Simulation summary

- VTiC₂ [Fd-3m]: r²SCAN calculated density 5.39 g/cm^3, E_compound − E_competing phases 24 meV/atom, atomisation energy per atom 6.91 eV per atom, DOS(EF) 0.37 per eV per atom
- Ca₄Li₄Si₂S₅ [R-3m], neutral vacant S site (Va_S): r²SCAN change in net magnetic moment per vacancy 0.00 μB
- Pt₁₁Ge₆ [P-4m2]: PBEsol net spin moment 0.00 μB per atom
- CsNdS2 [R-3m], (10-17) surface: r2SCAN+rVV10 surface energy per unit area 0.52 J/m^2
- Ta₄KSi₈N₁₆ [P-6m2]: r²SCAN calculated density 5.53 g/cm^3, E_compound − E_competing phases 53 meV/atom, atomisation energy per atom 6.28 eV per atom
- ScV2Te3 [P6322], (11-20) surface, slab: large: RPBE RPBE adsorption energy of H -0.73 eV
- Ac4Al3CrO12 [Im-3m]: HSE06 calculated band gap 5.01 eV
- NbGa₄O₈ [C2/m]: r²SCAN incompressibility 165 GPa
- TiSc₃As₄ [P6₃/mmc]: r²SCAN modulus of elasticity in shear 65 GPa, Young's modulus E 159 GPa
- AgCs [P2₁3]: r²SCAN average volume per atom 45.6 A^3/atom
- BeZnMg₃Te₅ [P2₁]: r2SCAN+rVV10 average volume per atom 29.9 A^3/atom
- MnCoLiO₄ [P4₁22]: r2SCANh average volume per atom 9.1 A^3/atom
- CoScC₂ [Amm2]: r²SCAN calculated density 5.10 g/cm^3, E_compound − E_competing phases 2 meV/atom, atomisation energy per atom 6.35 eV per atom, DOS(EF) 0.36 per eV per atom
- CoMnAs₂ [P-3m1]: r²SCAN average volume per atom 15.4 A^3/atom
- Mg3Ga4Al2Te12 [P1]: HSE06 calculated smallest direct band-gap energy Eg,dir 2.29 eV, calculated energy gap including spin-orbit interaction 2.05 eV
- Al₂Zr₁₂BaGe [Cmcm]: r²SCAN average volume per atom 23.3 A^3/atom
- Ni3RhPt2 [Cmmm]: r²SCAN maximum local magnetic moment 1.02 μB, saturation magnetisation μ_0M_s 0.65 T, abs(P(EF)) 64 %, energy gain of the FM state over the most stable alternative spin configuration 31 meV per magnetic atom
- Pd₂₀Th₃Ge₆ [Fm-3m]: r²SCAN surface energy weighted by Wulff facet area fractions 1.16 J/m^2, flatness of the minimum-surface-energy crystal shape 1, Wulff shape elongation 1, Wulff shape sphericity Ψ 0.90, nanoparticle formation energy (size 5 nm) -0.528 eV per atom
- CuBiBr₄(110) surface [P4₁22], slab: large: the study of adsorption in HSE06 (starting from r2SCAN's structures) HSE06 adsorption energy of CO -0.54 eV
- LiB₈N₈ [P3m1]: r2SCAN+D4 energy per unit area required to peel a layer from the bulk 35.6 meV/Å², exfoliation energy per unit area without the van der Waals term 19.1 meV/Å²
- Hf6Ge5 [Ibam]: r²SCAN calculated density 11.67 g/cm^3, E_compound − E_competing phases 47 meV/atom, atomisation energy per atom 5.94 eV per atom, DOS(EF) 0.59 per eV per atom
- Ge₃MoTe₃O₂F₁₆ [C2]: r2SCAN+rVV10 calculated smallest direct band-gap energy Eg,dir 2.21 eV
- NiP [Pbca], compare: mixture: RPBE volume calculated with the RPBE functional 13.08 A^3/atom, ΔEf (RPBE) -0.400 eV per atom [measured: volume = 12.72 Å³/atom (diffraction)]
- ZrCaN₂ [C2/c]: r²SCAN formation energy -1.73 eV per atom